Computed values

Task: estimate the PBEsol result for LaScNi2Al4 in Amm2.
Answer: formation enthalpy -0.57 eV/atom

Q: What does r2SCAN give for NaBaSF in P4/nmm (+3.6% uniaxial strain along [001], other dimensions held)?
A: The lowest q = 0 optical phonon frequency ν_opt (minus sign if imaginary) is 60.90 cm^-1, the average high-frequency dielectric constant is 3.416, the orientationally averaged refractive index in the long-wavelength limit is 1.848 and the refractive index difference ne − no is -0.063.

Q: What does HSE06 give for rhombohedral In3S2 in R-3m, #166?
A: The computed band-gap energy is 0.00 eV.

Q: What does r2SCAN give for orthorhombic Al5Hf in Cmmm, #65?
A: The average DOS within approximately ±0.2 eV of the Fermi level is 0.521 states/eV per atom.

Q: What does OFR2 give for orthorhombic NiGe in Pnma, #62 (+2% uniaxial strain along [001])?
A: The atomic volume is 13.3 Å^3/atom.
Measurements on unstrained NiGe (Pnma) find a volume of 13.40 Å³/atom (diffraction).

Task: estimate the HSE06+D3 result for SiSSe in Ima2 (remark: without LO-TO splitting).
Answer: highest Γ-point phonon frequency 603 cm^-1

Q: What does MS-B86bl give for NaMgCuSe2 in P2/c?
A: The formation enthalpy is -0.84 eV/atom.

Q: What does PBEsol give for tetragonal InZrHf in P4/nmm, #129 (-3.6% biaxial strain in the (110) plane, other dimensions held)?
A: The lowest q = 0 optical phonon frequency ν_opt (minus sign if imaginary) is 70.55 cm^-1.

Q: What does r2SCAN+rVV10 give for monoclinic BiAsSe in C2/m, #12 (at 0.5 GPa)?
A: The computed band-gap energy is 0.00 eV.

Q: What does PET-OMat-S (machine-learned potential) give for rhombohedral ZnSiAs2 in R3m, #160 (at 6 GPa)?
A: The lowest q = 0 optical phonon frequency ν_opt (minus sign if imaginary) is 47.40 cm^-1.

Task: estimate the r2SCAN result for MgTiGa2 in P4/mmm.
Answer: unit-cell parameter a 4.077 angstrom, unit-cell parameter c 3.894 angstrom, density ρ 5.429 g cm⁻³ and ⟨dNN⟩ 2.819 angstrom

Q: What does WC give for rhombohedral Tl2LaRbI6 in R3, #146?
A: The atomic volume is 47.4 Å^3/atom.

Task: estimate the r2SCAN+SOC result for tetragonal PtLaSi3 in I4mm, #107.
Answer: atomic volume 18.3 Å^3/atom

Task: estimate the PBEsol result for rhombohedral In2Ag in R-3m, #166.
Answer: unit-cell parameter a 3.271 angstrom, unit-cell parameter c 21.46 angstrom, density ρ 8.454 g cm⁻³ and ⟨dNN⟩ 2.941 angstrom

Q: What does optB88-vdW give for rhombohedral ZnHgCd2Te4 in R3m, #160 (remark: doubtful: it includes the strain energy of another functional's geometry)?
A: The formation enthalpy is -0.32 eV/atom.

Q: What does PET-OMat-S (machine-learned potential) give for tetragonal Zn2Ru2CaB in P4/mmm, #123?
A: The elastic stiffness c44 is 36.88 GPa, the polycrystalline Poisson's ratio ν (Hill average) is 0.278, the speed of sound (longitudinal, polycrystalline) is 5.351 km/s, the transverse sound velocity vt of the polycrystalline aggregate is 2.966 km/s and the Debye temperature derived from elastic moduli is 388.9 K.